SevenNet-0 (machine-learned potential) run on tetragonal platinum(II) sulfide, +0.5% uniaxial strain along [001] finished: volume per atom = 19.1 A^3/atom; vs measured: unstrained PtS (P42/mmc): volume = 18.36 Å³/atom (diffraction)
LDA run on Hf2Si (I4/mcm) finished: DOS within ~0.2 eV of E_F = 0.420 states/eV per atom
PBEsol run on VCoSi (F-43m, no. 216) finished: hole effective mass m_h* harmonically averaged over directions = 0.670 m_e, shear modulus (VRH average) = 112.4 GPa, Hill Young's modulus E_H = 285.9 GPa, elastic constant C11 = 348.2 GPa, elastic constant C12 = 139.9 GPa
PET-OMAD-S (machine-learned potential) run on cuprostibite (dicopper antimonide) finished: enthalpy of formation = 0.01 eV/atom; vs measured: formation enthalpy = -12.6 kJ/mol (298 K)